DFT results

Formula & Space group & System & Method & Remark & Result & observed \\
\hline
YCr2Fe10 & Immm & - & GGA-PBE & - & volume 13 Å³ per atom & - \\
AlZnMn$_{2}$ & P4/mmm & -0.8% uniaxial strain along [001] & GGA-PBEsol & - & magnetic moment 1.2 μB per atom & - \\
ordered InTe₀.₁₂₅S₀.₁₂₅Se₀.₇₅ & R3m, no. 160 & (0001) in-plane biaxial strain of -1% & PET-OMat-S+D3(BJ) (machine-learned potential) & - & volume 29 Å³ per atom & - \\
chromium(III) tantalate & Pmn2$_{1}$ & spins ferromagnetic & r2SCANh & doubtful: the step to a band edge, which was taken from another method's bands, may not hold here & theoretical band gap 1.6 eV & CrTaO4 (alloy, P42/mnm): band gap = 2.82 eV (UV-vis diffuse reflectance) \\
SrNa$_{2}$GeS$_{4}$ & I$\bar{4}$2m & +3% uniaxial strain along [001], other dimensions held & MACE-MPA-0 (machine-learned potential) & - & energy relative to the unstrained cell 3.727 meV/atom; uniaxial stress, positive in tension 1.578 GPa & - \\
GeSiO$_{4}$ & C222$_{1}$ & - & MACE-MPA-0 (machine-learned potential) & - & volume 16 Å³ per atom & - \\
germanium carbide & P6$_{3}$/mmc & - & PBE+D3(BJ) & - & formation energy 0.9 eV per atom & - \\
Hf3NbS8 & P2/m & -1.5% uniaxial strain along [010] & r2SCAN+D3(BJ) & - & volume 21 Å³ per atom & - \\
Mo3WS4Se4 & - & sheet & LDA & doubtful & ionization energy 5.5 eV & - \\
FeCo6 & R-3m & -0.75% biaxial strain in the (0001) plane & GGA-PBEsol & - & volume 10 Å³ per atom & - \\
GaAl$_{2}$In$_{3}$Se$_{6}$ & - & 2D form & PBE0@PBE & doubtful & ionization energy 7.0 eV & - \\
Ga$_{2}$BiLaO$_{6}$ & P$\bar{3}$m1 & - & vdW-DF2 & doubtful: it includes the strain energy of another functional's geometry & formation energy -2.2 eV per atom & - \\